Computed values

Ti2WCu (P4/mmm) / DFT (PBEsol) (remark: without LO-TO splitting) / highest phonon wavenumber at q = 0 (without LO–TO splitting): 302 cm-1
Co4Hf3Ga (Im-3m) / HSE06 hybrid DFT / ΔHf: -0.4 eV atom⁻¹
Sn7STe6 (R-3m) / r2SCAN meta-GGA / atomic volume: 31 Å³/atom
Mn2B (I4/mcm) / SevenNet-0 (machine-learned potential) / atomic volume: 9 Å³/atom; vs observed: volume 9.29 Å³/atom (diffraction)
W2MoGeC4 (P3m1), -1% biaxial strain parallel to (11-20) / r2SCAN meta-GGA / lattice strain Δd/d0 of the (11-20) planes: 1.116 %
IrAl3 (Pm-3n) / r2SCAN meta-GGA / average DOS within approximately ±0.2 eV of the Fermi level: 0.164 states/eV per atom
LiSr2AuO4 (P4/mmm) / HSE03+SOC / lowest zone-center optical phonon frequency (negative if imaginary): 95.94 cm-1
CuScSe2 (I-42d) / SG4 / elastic modulus C33: 78.38 GPa / elastic modulus C44: 4.45 GPa / νH: 0.460 / polycrystalline P-wave velocity: 3.931 km/s / vt (polycrystal): 1.070 km/s / elastic Debye temperature θD: 126.8 K
MgHgZnTe3 (Pmm2) / DFT (PBEsol) (remark: doubtful) / average high-frequency dielectric constant: 9.417 / κl,avg (300 K): 1.695 W/mK / direction-averaged lattice contribution to the thermal conductivity at 300 K with every element isotopically pure: 1.717 W/mK / long-wavelength index of refraction (isotropic average): 3.069
Mg3BeO4 (Cm) / DFT (PBEsol) / atomic volume: 11 Å³/atom
YZn3Ni2 (Cmmm) / DFT (PBEsol) / ΔHf: -0.4 eV atom⁻¹
2H-WS2 (P6_3/mmc), under +2.25% shear between [0001] and [1-100] / HSE06+D3 (remark: without LO-TO splitting) / highest phonon wavenumber at q = 0 (without LO–TO splitting): 460 cm-1; vs observed: unstrained WS2 (P63/mmc): highest zone-centre phonon 438.3 cm⁻¹ (powder, 300 K, infrared reflectance)
Ag2Au (Cmcm) / DFT (PBEsol) / average DOS within approximately ±0.2 eV of the Fermi level: 0.287 states/eV per atom / direction-averaged ωp: 7.975 eV / directionally averaged resistivity–mean free path product: 9.403 10⁻¹⁶ Ω m²
In7N2P4As (R3m), -0.75% strain applied along the [11-20] axis / r2SCAN+D4 / E_strained − E_unstrained: 0.318 meV atom⁻¹ / uniaxial normal stress (compression negative): -0.642 GPa
Mg2LaCdP3 (P6_3/mmc) / DFT (PBEsol) / bulk elastic modulus: 65 GPa
cubic perovskite SrNiO3 / HSE12s (remark: doubtful) / atomic volume: 11 Å³/atom